Calculated properties

Compound	Symmetry	Theory	B0 [GPa]	experiment
β-tin Ge	I41/amd	GFN1-xTB (tight binding)	100	Ge (diamond, Fd-3m): bulk modulus 75 GPa (300 K)
wurtzite zinc telluride	-	MACE-MPA-0 (machine-learned potential)	47	ZnTe (F-43m): bulk modulus 51 GPa
monoclinic Co3PtSiGe	Pm, monoclinic	SevenNet-0 (machine-learned potential)	184	-
trigonal InAl2P3	P3m1, trigonal	GFN1-xTB (tight binding)	69	-